Calculated properties

Formula; Space group; System; Theory; Remark; Maximum zone-center phonon frequency (no LO-TO splitting) [cm^-1]; experiment
CaPd2; #227; on the lattice of BaPd2; PBEsol; without LO-TO splitting; 183; -
zinc-blende InAs; F-43m; +1% biaxial strain in the (110) plane; GFN1-xTB (tight binding); without LO-TO splitting; 225; unstrained InAs (zinc blende, F-43m): highest zone-centre phonon = 217.3 cm⁻¹ (300 K, Raman)
BaAg2ZrTe4; Cmm2; +3% uniaxial strain along [100], other dimensions held; SevenNet-l3i5 (machine-learned potential); without LO-TO splitting; 228; -
Al3Cu; #123; -; PBE; without LO-TO splitting; 280; -